DFT results

[PBEsol] Pd [Fm-3m], -1.2% uniaxial strain along [001]: density of states within about 0.2 eV of the Fermi level = 2.116 states/eV per atom, mean Fermi velocity = 3.006 10⁵ m/s, Drude plasma energy (mean over directions) = 7.488 eV, Drude plasma energy (in the basal plane) = 7.508 eV, Drude plasma energy (along c) = 7.447 eV, resistivity times mean free path, ρλ (mean over directions) = 4.030 10⁻¹⁶ Ω m² [expt.: unstrained Pd (Fm-3m): plasma energy 5.5 eV, plasma energy 6.5 eV (crystalline, Drude fit)]
[PBEsol] GaAlN2 [P4/mmm], -1% uniaxial strain along [001]: lowest optical phonon at the zone centre (negative if imaginary) = 220.7 cm⁻¹, mean lattice thermal conductivity at 300 K = 25.17 W/(m K), lattice thermal conductivity across the c axis at 300 K = 26.35 W/(m K), lattice thermal conductivity along the c axis at 300 K = 22.79 W/(m K), mean lattice thermal conductivity at 300 K with a single isotope of each element = 25.32 W/(m K)
[modified Tersoff (force field)] hexagonal diamond silicon [P6_3/mmc], uniaxial [11-20] strain of +1.6%: energy relative to the unstrained cell = 2.648 meV/atom, uniaxial stress, positive in tension = 2.654 GPa
[PBEsol] cubic NaPZn [F-43m]: bulk modulus = 55 GPa
[GW (G0W0 from PBE)] zinc-blende gallium phosphide, (001)-plane biaxial strain: +1.6%, cell clamped out of plane: calculated band gap = 2.06 eV [expt.: unstrained GaP (cubic, F-43m): band gap 2.26 eV (300 K)]
[WC] rhombohedral BeSe2Zn [R3m], (0001)-plane biaxial strain: +1.5%: volume = 20.1 Å³/atom
[PBEsol] orthorhombic ordered Zr0.75Hf0.25N [Cmmm]: volume = 11.7 Å³/atom
[PBEsol] CuAu-type In0.5Ga0.5P, (001)-plane biaxial strain: +1.5%: lattice constant a = 4.046 Å, lattice constant c = 5.599 Å, density = 4.466 g/cm³, mean distance to the nearest neighbour = 2.428 Å, shortest distance from Ga to its first shell of neighbours = 2.395 Å, longest distance from Ga to its first shell of neighbours = 2.395 Å
[PBE] AlB2-type magnesium diboride [P6/mmm], under 10 GPa: density of states within about 0.2 eV of the Fermi level = 0.225 states/eV per atom, mean Fermi velocity = 8.537 10⁵ m/s
[HSE06+D3(BJ)] trigonal BeSeTeZn [P3m1], (0001)-plane biaxial strain: -0.5%: calculated smallest direct gap = 2.441 eV
[PET-OMAD-S (machine-learned potential)] zircon-type lutetium orthovanadate [I4_1/amd]: bulk modulus = 112 GPa [expt.: bulk modulus 147 GPa (powder, high-pressure X-ray diffraction in methanol-ethanol)]
[PET-OMAD-S (machine-learned potential)] trigonal SiC (silicon carbide) [P3m1], uniaxial [1-100] strain of -2%: volume = 10.6 Å³/atom [expt.: unstrained SiC (27-layer polytype, R3m): volume 10.34 Å³/atom (diffraction)]
[PBE+SOC] Rb [Im-3m]: density of states within about 0.2 eV of the Fermi level = 0.887 states/eV per atom, mean Fermi velocity = 7.336 10⁵ m/s
[PET-OMAD-S (machine-learned potential)] C15 CaIr2 [Fd-3m]: shear modulus (Hill average) = 65.85 GPa, Young's modulus (Hill average) = 175.0 GPa, elastic constant C11 = 243.2 GPa, elastic constant C12 = 133.6 GPa, elastic constant C44 = 74.47 GPa, Poisson's ratio (Hill average) = 0.329
[GFN1-xTB (tight binding)] Al2PAs [R-3m]: shear modulus (Hill average) = 38.40 GPa, Young's modulus (Hill average) = 100.6 GPa, elastic constant C11 = 139.3 GPa, elastic constant C12 = 59.99 GPa, elastic constant C13 = 68.11 GPa, elastic constant C33 = 121.0 GPa
[r²SCAN] tetragonal ordered Ge0.25Si0.75 [P-4m2]: calculated band gap = 0.55 eV